Al3Ga2ScN6 (space group P3m1) by PET-OMAD-S (machine-learned potential) => stiffness matrix element C44 60.08 GPa
Ni3PdFe3Mn (space group P4mm) by PET-OMat-S (machine-learned potential) => stiffness matrix element C44 102.9 GPa, Hill-averaged Poisson ratio 0.319, polycrystalline longitudinal sound velocity 5.656 km/s, transverse elastic wave velocity in the polycrystal 2.914 km/s, Debye temperature ΘD from the average sound velocity 422.6 K
face-centered cubic Ru by AM05 => stiffness matrix element C44 271.5 GPa, Hill-averaged Poisson ratio 0.255, polycrystalline longitudinal sound velocity 6.990 km/s, transverse elastic wave velocity in the polycrystal 4.008 km/s, Debye temperature ΘD from the average sound velocity 559.5 K [experiment: Ru (A3, P63/mmc): Debye temperature 580 K; Ru (P63/mmc): longitudinal speed of sound 6.78 km/s (single crystal, 295 K), transverse speed of sound 3668 m/s, or 3.668 km/s (polycrystal, 293 K); Ru (hcp, P63/mmc): Poisson's ratio 0.25]
SnSc2CaO6 (space group R-3) by SevenNet-l3i5 (machine-learned potential) => stiffness matrix element C44 53.43 GPa, Hill-averaged Poisson ratio 0.273, polycrystalline longitudinal sound velocity 7.031 km/s, transverse elastic wave velocity in the polycrystal 3.931 km/s, Debye temperature ΘD from the average sound velocity 546.0 K
PtLi2C2 (space group P-3m1) by DFT (PBE) => stiffness matrix element C44 11.40 GPa, Hill-averaged Poisson ratio 0.302
Al5PAsSb3 (space group R3m) by PET-OMat-S (machine-learned potential) => stiffness matrix element C44 28.06 GPa
SnBi4 (space group I4/mmm) by PET-OMAD-S (machine-learned potential) => stiffness matrix element C44 10.78 GPa
AlGaIn2Sb4 (space group P-4m2) by DFT-LDA => stiffness matrix element C44 32.94 GPa, Hill-averaged Poisson ratio 0.284, HV (empirical estimate) 3.906 GPa, polycrystalline longitudinal sound velocity 3.957 km/s, transverse elastic wave velocity in the polycrystal 2.175 km/s, Debye temperature ΘD from the average sound velocity 230.1 K